Compound & Space group & System & measured & Theory & Remark & Result \\
\hline
InGaSbAs & R3m, #160 & Sn at the In position (SnIn), 1/7 substitution & - & SCAN & doubtful & density of states N(E) averaged over approximately E_F ± 0.4 eV 0.159 states/eV per atom \\
W3MoS4Te4 & Pm, #6 & As at the S position (AsS) (site 2 of 4), 1/8 substitution & - & LDA & - & density of states N(E) averaged over approximately E_F ± 0.4 eV 0.284 states/eV per atom \\
TaNbW2S8 & Pmm2 & - & - & PBE+D3(BJ) & doubtful & density of states N(E) averaged over approximately E_F ± 0.4 eV 0.343 states/eV per atom \\
TaWMo & I4mm, #107 & Zr at the Ta position (ZrTa), 1/9 substitution & - & r²SCAN+SOC & - & density of states N(E) averaged over approximately E_F ± 0.4 eV 0.448 states/eV per atom \\
Na2Ti2Sb2O & I4/mmm, #139 & - & - & PBEsol & - & density of states N(E) averaged over approximately E_F ± 0.4 eV 0.488 states/eV per atom \\
TaNbP2 & Pmm2 & W substituting for Ta, 1 in 8 & - & PBEsol & - & density of states N(E) averaged over approximately E_F ± 0.4 eV 0.207 states/eV per atom \\
L10 FePt & P4/mmm & - & ordered moment = 2.8 μB (for Fe, by neutron diffraction, on a bulk sample) & PBEsol & - & density of states N(E) averaged over approximately E_F ± 0.4 eV 0.775 states/eV per atom; spin polarization P close to the Fermi level -32.54 %; maximum local spin moment 2.872 μB \\
Hf3Se4Te2 & P-3m1 & - & - & PBE+D3(BJ) & - & density of states N(E) averaged over approximately E_F ± 0.4 eV 0.200 states/eV per atom \\
Ga3AsSb2 & P3m1, #156 & neutral Ga-on-As antisite (GaAs), 24-atom supercell & - & PBE & doubtful & density of states N(E) averaged over approximately E_F ± 0.4 eV 0.241 states/eV per atom \\
Zr2CS MAX phase & P63/mmc & - & - & PBEsol & - & density of states N(E) averaged over approximately E_F ± 0.4 eV 0.215 states/eV per atom \\
Co2Pd3PtNi2 & Amm2, #38 & - & - & rVV10 & - & density of states N(E) averaged over approximately E_F ± 0.4 eV 1.301 states/eV per atom; spin polarization P close to the Fermi level -59.11 %; maximum local spin moment 1.898 μB \\
ordered WTe0.75S1.25 & - & 2D form & - & LDA & - & density of states N(E) averaged over approximately E_F ± 0.4 eV 0.238 states/eV per atom \\